Simulation summary

Ge2Sn2TeSSe2 (Cm)
functional: SCAN+rVV10
calculated minimum direct energy gap: 0.644 eV

In2Ga4PSb5 (Cm), on the lattice of In2Al4PSb5
functional: hybrid DFT (HSE06)
calculated minimum direct energy gap: 0.406 eV

Na4CdAs2 (R-3m), +1.2% biaxial strain in the (0001) plane
functional: TASK
calculated minimum direct energy gap: 2.095 eV

TeO2 (Ima2), +1.5% shear strain between [001] and [100]
functional: LAK
calculated minimum direct energy gap: 3.382 eV
expt.: unstrained TeO2 (alpha-TeO2 (paratellurite), P41212): smallest direct gap = 3.79 eV (powder, diffuse reflectance spectroscopy)

Ga6BAs7 (R3m), keeping the Al6BAs7 lattice
functional: DFT (r2SCAN)
calculated minimum direct energy gap: 0.157 eV

Pb2Zr3O8 (C2/m)
functional: hybrid DFT (HSE06)
calculated minimum direct energy gap: 4.551 eV

Ga2SSe2 (C2/m)
functional: hybrid DFT (HSE06)
calculated minimum direct energy gap: 1.338 eV

SrIn2SnO6 (R-3), +1% (0001) biaxial strain, out-of-plane dimension fixed
functional: MS1
calculated minimum direct energy gap: 2.764 eV